trippkeite CuAs$_2$O$_4$ was studied in PBE0, where its volume equals 16 A^3/atom. Experimentally, it has a volume of 14.69 Å³/atom (diffraction).

the gallium molybdenum sulfide GaMo$_4$S$_8$ (space group F$\bar{4}$3m, no. 216) was studied in RPBE, where its volume equals 19 A^3/atom. As measured, it has a volume of 17.77 Å³/atom (diffraction).